Simulation summary

We ran PET-MAD-S 1.6 (machine-learned potential) on In3Al3P3Sb2As (Aem2) and found that its volume is 25.9 A^3/atom.
We ran DFT-PBE on Ga₂PAs (P3m1) and found that its volume is 22.3 A^3/atom.
When Cs₄InNbBr₁₂ (R3̄m) (ε_[112̄0] = -0.8%, uniaxial) is calculated with PET-MAD-S 1.6 (machine-learned potential), the volume is 35.7 A^3/atom.
We ran GFN1-xTB (tight binding) on SiGe (R3̄m) and found that its volume is 23.0 A^3/atom.
We ran PBE+D3 on Al₃InP₄ (P4̄3m) (+1% biaxial strain parallel to (001)) and found that its volume is 22.0 A^3/atom.
Measurements on Y2O3 (Ia-3) find a volume of 14.89 Å³/atom (diffraction). We ran MACE-MPA-0 (machine-learned potential) on Y₂O₃ (yttrium oxide) (P2₁/m) and found that its volume is 14.1 A^3/atom.
In the lab, TbFe6Ge6 (Cmcm) shows a volume of 14.19 Å³/atom (diffraction). We ran DFT-PBE on TbFe₆Ge₆ (Cmcm) and found that its volume is 14.2 A^3/atom.
We ran DFT-PBE on Cd₂Zn₆SeS₅Te₂ (Cmm2) (+2% biaxial strain parallel to (001)) and found that its volume is 24.6 A^3/atom.
We ran DFT-PBE on TiVO4 (Pmn21) and found that its volume is 10.4 A^3/atom.
In experiments on unstrained WSe2 (P63/mmc), the volume is 20.15 Å³/atom (diffraction). When 2H-tungsten diselenide (-1.5% biaxial strain parallel to (0001)) is calculated with PBE+D3(BJ), the volume is 19.4 A^3/atom.
We ran DFT-PBEsol on In₅P₃As₂ (R3m) and found that its volume is 26.5 A^3/atom.
We ran DFT-PBE on hexagonal MnNiGe (P6₃/mmc) (ε_[11̄00] = +3%, uniaxial) and found that its volume is 12.8 A^3/atom.
Measurements on GeTe (Fm-3m) find a volume of 27.16 Å³/atom (diffraction). When GeTe (germanium telluride) (P6₃/mmc) is calculated with SevenNet-0 (machine-learned potential), the volume is 27.3 A^3/atom.
We ran DFT (LDA) on CuAu-ordered InGaP₂ and found that its volume is 22.0 A^3/atom.
We ran DFT-PBE on Be₂TaVC₂ (P6̄m2) and found that its volume is 8.7 A^3/atom.
When Sb (Pm-3m) at ambient pressure is measured, the volume is 31.55 Å³/atom (diffraction). We ran PET-OMAD-S (machine-learned potential) on simple cubic antimony (external pressure of 1.5 GPa) and found that its volume is 28.0 A^3/atom.
We ran SevenNet-0+D3(BJ) (machine-learned potential) on Cs2PbGeO4 (C2) and found that its volume is 24.0 A^3/atom.
We ran DFT-PBE on GaAl₃N₂P₂ (Pm) and found that its volume is 15.2 A^3/atom.
When Ag₅InSn₂ (Pmm2) (external pressure of 1 GPa) is calculated with SCAN, the volume is 19.4 A^3/atom.
When InSb (F-43m) is measured, the volume is 33.98 Å³/atom (diffraction). We ran DFT-PBEsol on zinc-blende indium antimonide (F4̄3m) and found that its volume is 34.7 A^3/atom.
When MgZn₃S₄ (Pm3̄m) (external pressure of 7.5 GPa) is calculated with DFT (LDA), the volume is 15.0 A^3/atom.
In the lab, BaAl2Te4 (P4/nbm) shows a volume of 34.77 Å³/atom (diffraction). We ran revPBE on BaAl2Te4 (I422) and found that its volume is 38.0 A^3/atom.
We ran DFT-r2SCAN on ZrSiGe₂ (P4̄m2) and found that its volume is 25.1 A^3/atom.
As measured, BiNbO4 (P-1) has a volume of 13.55 Å³/atom (diffraction). When BiNbO₄ (bismuth niobate) (I4̄m2) is calculated with DFT-r2SCAN, the volume is 16.0 A^3/atom.